First-principles data

- CdZn2HgSe3Te [Cm]: r2SCAN meta-GGA V/N 27.3 Å^3/atom
- beta-TeO3, ε_biax = -1.5% in the (11-20) plane: r2SCAN meta-GGA V/N 11.2 Å^3/atom [experimental value: unstrained TeO3 (R-3c): volume = 11.27 Å³/atom (diffraction)]
- Sc3AlN4 [C2/m], -0.75% biaxial strain in the (001) plane: DFT (PBEsol) V/N 10.4 Å^3/atom
- PbCaAgLiBr6 [R3, rhombohedral]: r2SCAN meta-GGA V/N 30.0 Å^3/atom
- L10 NiMn [P4/mmm, tetragonal]: DFT (PBEsol) (remark: doubtful: it relaxed to a cell whose proportions differ from the given one's by over 8%) V/N 11.0 Å^3/atom [experimental value: volume = 11.89 Å³/atom (diffraction)]
- ZnPtC4N4 [P4_2/mcm, tetragonal]: HISS V/N 19.5 Å^3/atom
- NbCaB4 [P6/mmm, hexagonal]: r2SCAN meta-GGA V/N 10.4 Å^3/atom
- HHgCl3 [P-1, triclinic], P = 3 GPa: PET-MAD-S 1.6+D3(BJ) (machine-learned potential) V/N 20.7 Å^3/atom
- AlAgSc2 [Cmcm, orthorhombic]: DFT (PBEsol) V/N 19.3 Å^3/atom
- BaPt2Cu2 [I4/mmm]: SevenNet-0 (machine-learned potential) V/N 20.4 Å^3/atom
- Cs2SrCl4 [I4/mmm]: r2SCAN meta-GGA V/N 39.5 Å^3/atom
- NiTiBaAs2 [I-4m2, tetragonal]: DFT (PBEsol) V/N 20.9 Å^3/atom
- In6P2AsSb3 [P3m1, trigonal]: HISS+SOC V/N 30.0 Å^3/atom
- Cu2Ag [I4/mmm, tetragonal]: HSE06 hybrid DFT V/N 14.0 Å^3/atom
- AuCuCoSn [P3m1]: vdW-DF3-opt1 V/N 16.8 Å^3/atom
- Ti3In [Pmmn]: PET-OMat-S (machine-learned potential) V/N 18.2 Å^3/atom
- Ta5W [P-3m1], at 8 GPa: HSE06 hybrid DFT V/N 17.1 Å^3/atom
- ZnTi2La [P4mm, tetragonal]: N12 V/N 20.5 Å^3/atom
- Co2As2O7 [C2/m, monoclinic], P = 15 GPa: PET-OMat-S (machine-learned potential) V/N 11.0 Å^3/atom [experimental value: Co2As2O7 (P-1) at ambient pressure: volume = 11.81 Å³/atom (295 K, diffraction)]
- V2ScN2 [Immm, orthorhombic]: MACE-MPA-0 (machine-learned potential) V/N 11.5 Å^3/atom
- Mg4CsPAs2 [P4/mmm, tetragonal]: PET-MAD-S 1.6+D3(BJ) (machine-learned potential) V/N 25.5 Å^3/atom
- AgCuHgGeSe4 [I-4]: PET-MAD-S 1.6+D3(BJ) (machine-learned potential) V/N 24.4 Å^3/atom
- GaZn2PdBa [Imm2, orthorhombic], P = 2 GPa: r2SCAN meta-GGA V/N 21.0 Å^3/atom
- AlMgBa4 [P4/mmm, tetragonal]: SevenNet-0 (machine-learned potential) V/N 48.1 Å^3/atom